Task: estimate the DFT-r2SCAN result for sodium aluminum tantalum oxide (NaAl2TaO6) in R-3, rhombohedral.
Answer: formation energy -3.0 eV per atom

Task: estimate the r2SCAN+SOC result for HfZrMoTiO8 in P222, orthorhombic (-0.8% [010] uniaxial strain).
Answer: magnetic moment 0.2 μB per atom

Task: estimate the DFT-HSE06 result for SrCF in C2/m (-4.5% biaxial strain in the (001) plane, other dimensions held).
Answer: computed band gap 4.9 eV

Q: What does PET-OMat-S (machine-learned potential) give for the Mn-Co-Pt-Ni compound Mn3Co3Pt2Ni2 in P4mm, tetragonal?
A: The shear modulus (Hill average) is 65.49 GPa, the Young's modulus (Hill average) is 175.2 GPa, the elastic constant C11 is 263.8 GPa, the elastic constant C12 is 93.54 GPa, the elastic constant C13 is 171.3 GPa and the elastic constant C33 is 230.8 GPa.

Q: What does DFT-HSE06 give for indium gallium aluminum phosphide (InGa2Al2P5) in C2221, orthorhombic?
A: The density is 3.595 g/cm³, the mean distance to the nearest neighbour is 2.386 Å, the lattice constant a is 5.551 Å, the lattice constant b is 27.77 Å and the lattice constant c is 5.550 Å.

Q: What does rVV10 give for C10H10F6IN2P in C2/m?
A: The volume is 12 Å³ per atom.
In experiments on it, the volume is 12.43 Å³/atom (170 K, diffraction).

Q: What does M06 give for Be3Zn3Se4Te2 in P3m1, trigonal?
A: The computed band gap is 2.7 eV.

Q: What does DFT (LDA) give for MgBe2Zn2S5 in R3m (remark: doubtful: the result may owe much to the strain of another method's geometry)?
A: The computed smallest direct gap is 2.567 eV.

Q: What does DFT-PBEsol give for MoCl3 (molybdenum(III) chloride) in Pm-3m, cubic?
A: The volume is 26 Å³ per atom.
Measurements on MoCl3 (C2/c) find a volume of 22.32 Å³/atom (diffraction).

Task: estimate the PET-MAD-S 1.6+D3(BJ) (machine-learned potential) result for Cu2ZnSiTe3S in Pc, monoclinic.
Answer: formation energy -0.3 eV per atom

Task: estimate the DFT-r2SCAN result for the V-Re compound VRe in P21/m, monoclinic.
Answer: shortest distance from Re to another atom 2.562 Å

Task: estimate the PET-OMAD-S (machine-learned potential) result for barium manganese nickel phosphide (BaMnNiP2) in I-4m2, tetragonal (+1.5% [001]/[100] shear strain).
Answer: energy relative to the unstrained cell 0.523 meV/atom and shear stress 0.635 GPa

Q: What does DFT-PBEsol give for Ca4N4ClF in C2, monoclinic?
A: The volume is 16 Å³ per atom.

Q: What does DFT-PBEsol give for nickel cobalt titanium oxide (NiCo2TiO6) in R3, rhombohedral?
A: The volume is 9 Å³ per atom.

Task: estimate the DFT-r2SCAN result for In3PAs2 in Cm, monoclinic.
Answer: volume 28 Å³ per atom

Q: What does DFT-r2SCAN give for Rb2SrCaAsP in Pm (+3% uniaxial strain along [100])?
A: The energy relative to the unstrained cell is 2.580 meV/atom and the uniaxial stress, positive in tension is 0.784 GPa.